Calculated properties

crystal	symmetry	functional	mean atomic volume [Å^3/atom]	observed
NbCoB3	Cmcm, orthorhombic	r²SCAN	8.7	-
Gd2SiO5	Pnma, orthorhombic	r²SCAN	12.9	-
cubic NiP2	-	r²SCAN	13.4	NiP2 (C2/c): volume 14.50 Å³/atom (diffraction)
SrCaSi3	Cmcm, orthorhombic	LDA	21.7	-
Sc3Au2Hg3	P-62m, hexagonal	r²SCAN	20.6	-
In2Ta2NbS6	R32	r2SCAN+rVV10	21.5	-
Sc5Te2	Cmcm, orthorhombic	PBEsol	22.2	-
alpha-Hf2O(PO4)2	-	r²SCAN	13.1	-